We ran r2SCANh on Cs2CuMnCl6 (C2/m) and found that its V/N is 28.2 A^3/atom.

When cubic antiperovskite Ca$_3$GeO is calculated with DFT (r2SCAN), the V/N is 20.8 A^3/atom. Experiment gives it a volume of 21.14 Å³/atom (diffraction).

We ran DFT (r2SCAN) on cubic barium fluoride (Fm$\bar{3}$m, No. 225) and found that its V/N is 19.8 A^3/atom. Experimentally, BaF2 (Fm-3m) has a volume of 19.86 Å³/atom (diffraction).

When B1 vanadium monocarbide is calculated with DFT (r2SCAN), the V/N is 8.9 A^3/atom. Experiment gives it a volume of 9.14 Å³/atom (diffraction).

We ran DFT (r2SCAN) on barium nitride hydride (Ba$_2$NH) (R$\bar{3}$m, No. 166) and found that its V/N is 24.0 A^3/atom. Experimentally, it has a volume of 23.97 Å³/atom (293 K, diffraction).

We ran DFT (r2SCAN) on the cesium strontium hydride CsSrH$_3$ (Pm$\bar{3}$m, No. 221) and found that its V/N is 23.0 A^3/atom.

We ran DFT (r2SCAN) on the titanium nitride Ti$_6$N$_5$ (C2/m, No. 12) and found that its V/N is 10.3 A^3/atom.

When Sr$_2$AuIn$_5$ intermetallic (Cmcm, No. 63) is calculated with DFT (r2SCAN), the V/N is 28.2 A^3/atom.

When mullite-type Bi$_2$Ga$_4$O$_9$ is calculated with DFT (r2SCAN), the V/N is 13.0 A^3/atom. Measurements on it find a volume of 11.52 Å³/atom (293 K, diffraction).

When ZnCrO(PO$_4$) (C2/c, No. 15) is calculated with r2SCAN+U, the V/N is 11.2 A^3/atom.

We ran r2SCAN+U on Sr2FeAlO6 (P4/mmm) and found that its V/N is 11.1 A^3/atom.

When Nb3Co3C (Fd-3m) is calculated with DFT (r2SCAN), the V/N is 13.1 A^3/atom.

When CaPtGa (Pnma) (no spin) is calculated with DFT (r2SCAN), the V/N is 19.8 A^3/atom. In the lab, CaPtGa (Pnma) shows a volume of 20.14 Å³/atom (diffraction).

We ran r2SCAN+U+rVV10 on nchwaningite (Mn$_2$SiO$_3$(OH)$_2$·H$_2$O) and found that its V/N is 9.3 A^3/atom. In experiments on it, the volume is 9.39 Å³/atom (diffraction).

When ZnBeGe$_2$N$_4$ (I$\bar{4}$, No. 82) is calculated with DFT (r2SCAN), the V/N is 10.2 A^3/atom.

We ran r2SCAN+U on monoclinic double perovskite strontium cobalt tungstate and found that its V/N is 12.5 A^3/atom. In the lab, it shows a volume of 12.39 Å³/atom (diffraction).